First-principles data

Q: What does DFT-r2SCAN give for YTa$_{3}$Ru$_{2}$ (No. 123)?
A: The calculated band gap is 0.0 eV.

Q: What does DFT-r2SCAN give for Ca2FeReO6 (P21/c)?
A: The largest altermagnetic splitting is 0.20 eV, the mean altermagnetic splitting is 0.040 eV and the lead of the best altermagnetic order over the best other is 10.4 meV per magnetic atom.

Q: What does r2SCAN+rVV10 give for RbYMg$_{2}$S$_{4}$ (No. 166)?
A: The net magnetic moment is 0.0 μB/atom.

Q: What does DFT-HSE06 give for AcCl2F (P21/m)?
A: The calculated band gap is 6.7 eV.

Q: What does r2SCAN+U give for NiCoMn2O6 (R3)?
A: The formation energy is -1.7 eV/atom.

Task: estimate the r2SCAN+D4 result for (S6)2(SCl3)(AsCl6) (R3).
Answer: density 2.17 g/cm³ and energy above competing phases 96 meV/atom

Task: estimate the DFT-r2SCAN result for HgBO$_{2}$ (No. 15).
Answer: density 6.59 g/cm³, energy above competing phases 15 meV/atom and cohesive energy 4.78 eV/atom

Q: What does DFT-PBE give for Co$_{2}$VAl (No. 225)?
A: The largest atomic moment is 0.93 μB, the magnetisation is 0.49 T, the size of the spin polarisation at Fermi level is 95 % and the lead of parallel spins over the best other order is 75 meV per magnetic atom.
Experimentally, Co2VAl (Fm-3m) has an ordered moment of 0.92 μB (for Co) and a saturation moment per atom of 0.412 μB (L2_1/B2, partial B2 disorder).